Calculations on hexagonal WC (P-6m2) (biaxial ε_∥ = -1%, (0001) plane) with PET-OMat-S (machine-learned potential) yield a volume of 10 Å³/atom. In experiments on unstrained WC (P-6m2), the volume is 10.38 Å³/atom (300 K, diffraction).
Calculations on orthorhombic CuGe2 (Fmmm) with PET-OMat-S (machine-learned potential) yield a formation energy of 0.1 eV/atom.